Computed values

According to GGA-PBEsol, Ge6SSe2Te3 (C2/m) (remark: doubtful: the gap is so narrow that the bands may be crossed or inverted) has a computed smallest direct gap of 0.086 eV.

According to LDA, TiBi2S6 (Fdd2) (remark: doubtful: it relaxed to a cell whose proportions differ from the given one's by over 8%; without LO-TO splitting) has a highest zone-center phonon of 528 cm⁻¹.

According to GGA-PBEsol, Mn3SSe2 (C2/m) (+1.5% (010) biaxial strain) has a volume of 18.0 Å³ per atom.

According to rSCAN, ordered W0.5Mo0.5N (P63/mmc) (+1.5% (0001) biaxial strain) has a computed band gap of 0.00 eV.

According to PBE+D3(BJ), VReS4 (P-3m1) has a magnetic moment of 0.10 μB per atom.

At the LDA level, Pb3HfNb2O9 (Cmmm) shows a longest distance from O to its first shell of neighbours of 2.050 Å.

At the PBEsol+D3 level, InAl2As3 (P3m1) shows an electron effective mass of 0.07 electron masses.

At the MACE-MPA-0 (machine-learned potential) level, L21 Cu2NiSn shows a formation energy of 0.04 eV per atom. When Cu2NiSn (alloy, Fm-3m) is measured, the formation enthalpy is -56.39 kJ/mol (298 K, tin solution drop calorimetry).

According to PBE+U, Ba2CrVO6 (Fm-3m) has a magnetic moment of 0.00 μB per atom.

According to GGA-PBE, MgAg3 (Pm-3m) (on the lattice of MgPd3) has a density of states within about 0.2 eV of the Fermi level of 0.271 states/eV per atom, a mean Fermi velocity of 12.63 10⁵ m/s, a shear modulus (Hill average) of 46.60 GPa, a Young's modulus (Hill average) of 126.8 GPa, an elastic constant C11 of 181.2 GPa and an elastic constant C12 of 136.3 GPa.

According to GGA-PBE, Zr3NbNi2 (Fd-3m) has a volume of 18.0 Å³ per atom.

According to GGA-PBEsol, Fe3NiN (Pm-3m) (-0.75% [110] uniaxial strain) has a volume of 10.4 Å³ per atom.